{"compound": "LaYS3", "space_group": "P3m1", "system": "(11-20) surface, 9.0 Å film", "method": "SCAN", "E_vac − E_VBM [eV]": 5.07}
{"compound": "CdO", "space_group": "Fm-3m", "system": "(001) surface, 14.1 Å film", "method": "HSE", "E_vac − E_VBM [eV]": 5.71}
{"compound": "(100) ordered Ga0.8Al0.2P surface", "space_group": "Imm2, orthorhombic", "system": "7.8 Å film", "method": "PBE0@PBE", "E_vac − E_VBM [eV]": 6.24}
{"compound": "(11-20) CuPt-ordered In0.5Ga0.5P surface", "space_group": "R3m, rhombohedral", "system": "4.0 Å film", "method": "HSE06@PBE", "E_vac − E_VBM [eV]": 5.93}
{"compound": "(100) Al3PAs2 surface", "space_group": "I-4m2, tetragonal", "system": "7.9 Å film", "method": "RPBE", "E_vac − E_VBM [eV]": 5.22}
{"compound": "ZrPtS2Se2", "space_group": "Pm", "system": "sheet, 1 layer", "method": "LDA", "remark": "doubtful", "E_vac − E_VBM [eV]": 5.64}
{"compound": "(100) ordered K0.8Na0.2Cl surface", "space_group": "C2/m, monoclinic", "system": "6.4 Å film", "method": "GGA-PBE", "E_vac − E_VBM [eV]": 4.97}
{"compound": "(100) ordered AlP0.4As0.6 surface", "space_group": "Imm2, orthorhombic", "system": "7.9 Å film", "method": "PBE+D4", "E_vac − E_VBM [eV]": 5.64}
{"compound": "Sb2S3", "space_group": "R-3m, rhombohedral", "system": "2D form, 3 layers", "method": "r²SCAN", "E_vac − E_VBM [eV]": 5.58}
{"compound": "(010) MgZn2O3 surface", "space_group": "Imm2, orthorhombic", "system": "9.7 Å film", "method": "GGA-PBEsol", "E_vac − E_VBM [eV]": 6.20}
{"compound": "ordered Sn0.5Ge0.5Se", "system": "2D form", "method": "LDA", "remark": "doubtful", "E_vac − E_VBM [eV]": 4.64}
{"compound": "SnSb2Te4", "space_group": "R-3m, rhombohedral", "system": "2D form, 1 layer", "method": "r²SCAN+rVV10", "E_vac − E_VBM [eV]": 4.95}
{"compound": "delta-GaSe", "system": "2D form, 4 layers", "method": "PBE+D3(BJ)", "E_vac − E_VBM [eV]": 5.24, "measured": "GaSe (P-6m2): ionisation energy 5.4 eV (ultraviolet photoemission in ultrahigh vacuum)"}
{"compound": "(100) Si3GeSn2 surface", "space_group": "I-4m2, tetragonal", "system": "8.3 Å film, hydrogen-capped", "method": "HSEsol", "E_vac − E_VBM [eV]": 4.91}
{"compound": "KYF4", "system": "slab model of the (11-20) surface, about 8 Å thick (on the ordered crystal's own axes), with Rb for the outermost K", "method": "HSE06@PBE", "E_vac − E_VBM [eV]": 9.32}
{"compound": "ZrSe3", "space_group": "P21/m, monoclinic", "system": "2D form, 1 layer", "method": "rev-vdW-DF2", "E_vac − E_VBM [eV]": 5.44}
{"compound": "(010) ordered In0.2Ga0.4Al0.4As surface", "space_group": "Cm, monoclinic", "system": "8.2 Å film", "method": "PBE+D3", "E_vac − E_VBM [eV]": 5.13}
{"compound": "Hf3Se5Te", "space_group": "Cm, monoclinic", "system": "2D form, 1 layer", "method": "PBE+D3(BJ)", "E_vac − E_VBM [eV]": 4.97}
{"compound": "(10-10) 2H-SiC surface", "space_group": "P63mc, hexagonal", "system": "21.4 Å film, hydrogen-capped", "method": "HSE06@PBE", "E_vac − E_VBM [eV]": 5.50}
{"compound": "(010) Ge5Si surface", "space_group": "Imm2, orthorhombic", "system": "18.2 Å film, hydrogen-capped", "method": "HSE03", "E_vac − E_VBM [eV]": 4.64}
{"compound": "rutile TiO2", "space_group": "P42/mnm", "system": "(001) surface, 5.9 Å film", "method": "GGA-PBEsol", "E_vac − E_VBM [eV]": 6.92, "measured": "ionisation energy 7.57 eV (single crystal, (001) face, UPS work function plus XPS valence-band edge)"}
{"compound": "(110) RbAu surface", "space_group": "Pm-3m, cubic", "system": "11.9 Å film", "method": "HSE06@PBE", "E_vac − E_VBM [eV]": 3.75}
{"compound": "CdCl2", "space_group": "R-3m", "system": "sheet, 5 layers", "method": "HSE06@PBE", "E_vac − E_VBM [eV]": 8.87}
{"compound": "(001) K2NiF4-type Sr2MnO4 surface", "system": "12.5 Å film", "method": "r²SCAN", "remark": "not the ground state", "E_vac − E_VBM [eV]": 3.82}
{"compound": "(001) Bi2Se3 surface", "space_group": "Pnma, orthorhombic", "system": "11.4 Å film", "method": "GGA-PBE", "E_vac − E_VBM [eV]": 5.65}
{"compound": "Ga2TeS", "system": "sheet", "method": "PBE+D3", "remark": "doubtful", "E_vac − E_VBM [eV]": 5.41}
{"compound": "HfZr2Se6", "space_group": "R-3, rhombohedral", "system": "2D form, 2 layers", "method": "LDA", "E_vac − E_VBM [eV]": 5.69}
{"compound": "MgZn2S3", "system": "(010) film, about 12 Å thick ({110} on the underlying cubic axes), with Te for the outermost S", "method": "revPBE+D3(BJ)", "E_vac − E_VBM [eV]": 4.39}
{"compound": "(11-20) KCaCO3F surface", "space_group": "P-6m2, hexagonal", "system": "7.7 Å film", "method": "GGA-PBE", "E_vac − E_VBM [eV]": 5.68}
{"compound": "(110) chalcopyrite CuTlSe2 surface", "system": "6.2 Å film", "method": "WC", "E_vac − E_VBM [eV]": 5.14}
{"compound": "(100) In3P2Sb surface", "space_group": "I-4m2, tetragonal", "system": "4.4 Å film", "method": "GGA-PBEsol", "E_vac − E_VBM [eV]": 4.77}
{"compound": "Al3N2As", "system": "(100) film, about 10 Å thick (on the ordered crystal's own axes)", "method": "GGA-PBE", "E_vac − E_VBM [eV]": 5.16}